First-principles data

Measurements on Sr2SnO4 (Cmce) find an optical gap of 4.6 eV (roughly, at an unstated temperature, by optical absorption). We ran HSEsol on tetragonal Sr2SnO4 (strontium orthostannate) (P42/ncm) and found that its calculated largest Eg near the Fermi energy is 4.803 eV and its calculated energy of the lowest unoccupied state relative to the highest occupied state is 4.803 eV.
When L12 TiAl3 (Pm-3m) is calculated with HSE06, the density of electronic states g(E) within roughly 0.4 eV on either side of the Fermi level is 0.445 states/eV per atom.